DFT results

r2SCAN run on Ti₃Mo₄ in R3m, no. 160 finished: phonon contribution to the basal-plane electrical resistivity at room temperature = 43.17 μΩ·cm, phonon-limited electrical resistivity ρc at room temperature = 44.60 μΩ·cm, electron-phonon mass enhancement parameter λ = 0.616, conduction-electron mean free path at room temperature = 2.879 nm
r2SCAN run on AlB2-type TiB2 in P6/mmm (remark: doubtful: two programs disagree under PBEsol) finished: phonon contribution to the basal-plane electrical resistivity at room temperature = 6.275 μΩ·cm, phonon-limited electrical resistivity ρc at room temperature = 7.924 μΩ·cm [experimental value: resistivity 6.6 μΩ cm (single crystal, 298 K), resistivity 6.5 μΩ cm (single crystal, along c, 293 K)]
r2SCAN run on SrCuSn₃ in I4mm, no. 107 finished: phonon contribution to the basal-plane electrical resistivity at room temperature = 14.24 μΩ·cm, phonon-limited electrical resistivity ρc at room temperature = 91.82 μΩ·cm, electron-phonon mass enhancement parameter λ = 0.441, conduction-electron mean free path at room temperature = 10.35 nm
r2SCAN run on Ti₄PdInC₂ in P-6m2, no. 187, constrained to the Ti₄CuInC₂ lattice finished: phonon contribution to the basal-plane electrical resistivity at room temperature = 45.53 μΩ·cm, phonon-limited electrical resistivity ρc at room temperature = 159.6 μΩ·cm, electron-phonon mass enhancement parameter λ = 0.996, conduction-electron mean free path at room temperature = 3.598 nm
r2SCAN run on Hf3TiN4 in P4/mmm finished: phonon contribution to the basal-plane electrical resistivity at room temperature = 25.07 μΩ·cm, phonon-limited electrical resistivity ρc at room temperature = 27.64 μΩ·cm, electron-phonon mass enhancement parameter λ = 1.200, conduction-electron mean free path at room temperature = 3.257 nm
r2SCAN run on Mg₃Y₄Al in P4/mmm, no. 123 finished: phonon contribution to the basal-plane electrical resistivity at room temperature = 58.73 μΩ·cm, phonon-limited electrical resistivity ρc at room temperature = 79.42 μΩ·cm, electron-phonon mass enhancement parameter λ = 0.406, conduction-electron mean free path at room temperature = 3.628 nm
PBEsol run on Hf₂BSe MAX phase, constrained to the Hf₂CSe lattice finished: phonon contribution to the basal-plane electrical resistivity at room temperature = 20.53 μΩ·cm, phonon-limited electrical resistivity ρc at room temperature = 39.61 μΩ·cm, electron-phonon mass enhancement parameter λ = 0.387, conduction-electron mean free path at room temperature = 6.068 nm
r2SCAN run on AuPd in P-6m2, no. 187 finished: phonon contribution to the basal-plane electrical resistivity at room temperature = 5.330 μΩ·cm, phonon-limited electrical resistivity ρc at room temperature = 6.203 μΩ·cm, electron-phonon mass enhancement parameter λ = 0.174, conduction-electron mean free path at room temperature = 21.96 nm [experimental value: AuPd (alloy, Fm-3m): resistivity 23.53 μΩ cm (293 K, recommended value from a critical evaluation of measurements)]
r2SCAN run on BaZn₅ in P6/mmm, no. 191 finished: phonon contribution to the basal-plane electrical resistivity at room temperature = 17.72 μΩ·cm, phonon-limited electrical resistivity ρc at room temperature = 232.8 μΩ·cm, electron-phonon mass enhancement parameter λ = 0.883, conduction-electron mean free path at room temperature = 5.896 nm
r2SCAN run on CuAuTe₂ in P3m1, no. 156 finished: phonon contribution to the basal-plane electrical resistivity at room temperature = 37.05 μΩ·cm, phonon-limited electrical resistivity ρc at room temperature = 47.17 μΩ·cm, electron-phonon mass enhancement parameter λ = 0.763, conduction-electron mean free path at room temperature = 3.516 nm
PBEsol run on SrMg₆Y in P4/mmm, no. 123 finished: phonon contribution to the basal-plane electrical resistivity at room temperature = 24.29 μΩ·cm, phonon-limited electrical resistivity ρc at room temperature = 19.18 μΩ·cm, electron-phonon mass enhancement parameter λ = 0.380, conduction-electron mean free path at room temperature = 6.081 nm
r2SCAN run on PdZn3 in P63/mmc finished: phonon contribution to the basal-plane electrical resistivity at room temperature = 8.569 μΩ·cm, phonon-limited electrical resistivity ρc at room temperature = 6.083 μΩ·cm, electron-phonon mass enhancement parameter λ = 0.422, conduction-electron mean free path at room temperature = 12.14 nm
r2SCAN run on TaNb₂Ga in P4/mmm, no. 123 finished: phonon contribution to the basal-plane electrical resistivity at room temperature = 24.65 μΩ·cm, phonon-limited electrical resistivity ρc at room temperature = 17.36 μΩ·cm, electron-phonon mass enhancement parameter λ = 0.252, conduction-electron mean free path at room temperature = 8.582 nm
r2SCAN run on MgAu₅Al in P4/mmm, no. 123 finished: phonon contribution to the basal-plane electrical resistivity at room temperature = 8.956 μΩ·cm, phonon-limited electrical resistivity ρc at room temperature = 7.675 μΩ·cm, electron-phonon mass enhancement parameter λ = 0.414, conduction-electron mean free path at room temperature = 12.64 nm
r2SCAN run on Rh in P63/mmc, -1% biaxial strain in the (0001) plane finished: phonon contribution to the basal-plane electrical resistivity at room temperature = 7.537 μΩ·cm, phonon-limited electrical resistivity ρc at room temperature = 6.786 μΩ·cm, electron-phonon mass enhancement parameter λ = 0.433, conduction-electron mean free path at room temperature = 6.135 nm [experimental value: unstrained Rh (Fm-3m): resistivity 4.35 μΩ cm (near 273 K (temperature printed as 237 K)), resistivity 4.7 μΩ cm (273 K, electrodeposit), electron–phonon coupling constant 0.27 (empirical, from tunnelling, Tc and specific heat)]
r2SCAN run on LaCoIrGe₂ in I-4m2, no. 119 finished: phonon contribution to the basal-plane electrical resistivity at room temperature = 34.22 μΩ·cm, phonon-limited electrical resistivity ρc at room temperature = 9.797 μΩ·cm, electron-phonon mass enhancement parameter λ = 0.242, conduction-electron mean free path at room temperature = 10.26 nm
r2SCAN run on CaRhGa₃ in I4mm, no. 107 finished: phonon contribution to the basal-plane electrical resistivity at room temperature = 26.77 μΩ·cm, phonon-limited electrical resistivity ρc at room temperature = 33.35 μΩ·cm, electron-phonon mass enhancement parameter λ = 0.809, conduction-electron mean free path at room temperature = 4.225 nm
r2SCAN run on tungsten mononitride (WN) in Pm-3m, no. 221, (001) in-plane biaxial strain of -2% finished: phonon contribution to the basal-plane electrical resistivity at room temperature = 16.91 μΩ·cm, phonon-limited electrical resistivity ρc at room temperature = 17.80 μΩ·cm, electron-phonon mass enhancement parameter λ = 0.535, conduction-electron mean free path at room temperature = 7.088 nm
r2SCAN run on SrCa₂LiN in P4/mmm, no. 123 finished: phonon contribution to the basal-plane electrical resistivity at room temperature = 22.52 μΩ·cm, phonon-limited electrical resistivity ρc at room temperature = 19.23 μΩ·cm, electron-phonon mass enhancement parameter λ = 0.225, conduction-electron mean free path at room temperature = 8.649 nm
r2SCAN run on V₂Pd₂C in R-3m, no. 166 finished: phonon contribution to the basal-plane electrical resistivity at room temperature = 20.31 μΩ·cm, phonon-limited electrical resistivity ρc at room temperature = 97.50 μΩ·cm, electron-phonon mass enhancement parameter λ = 0.751, conduction-electron mean free path at room temperature = 3.925 nm
r2SCAN run on Ti₂Al₃ in P4/m, no. 83 finished: phonon contribution to the basal-plane electrical resistivity at room temperature = 25.64 μΩ·cm, phonon-limited electrical resistivity ρc at room temperature = 36.04 μΩ·cm, electron-phonon mass enhancement parameter λ = 0.279, conduction-electron mean free path at room temperature = 6.210 nm
PBEsol run on LaPtNiSi in R3m, on the lattice of LaPtNiAl finished: phonon contribution to the basal-plane electrical resistivity at room temperature = 14.40 μΩ·cm, phonon-limited electrical resistivity ρc at room temperature = 46.36 μΩ·cm, electron-phonon mass enhancement parameter λ = 0.415, conduction-electron mean free path at room temperature = 6.823 nm
r2SCAN run on Zr₃Mo₂ in R-3m, no. 166, constrained to the Ti₃Mo₂ lattice finished: phonon contribution to the basal-plane electrical resistivity at room temperature = 37.86 μΩ·cm, phonon-limited electrical resistivity ρc at room temperature = 22.07 μΩ·cm, electron-phonon mass enhancement parameter λ = 0.899, conduction-electron mean free path at room temperature = 2.997 nm
r2SCAN run on ZrTa₃Al₂C₂ in P3m1, no. 156 finished: phonon contribution to the basal-plane electrical resistivity at room temperature = 16.34 μΩ·cm, phonon-limited electrical resistivity ρc at room temperature = 67.01 μΩ·cm, electron-phonon mass enhancement parameter λ = 0.314, conduction-electron mean free path at room temperature = 8.398 nm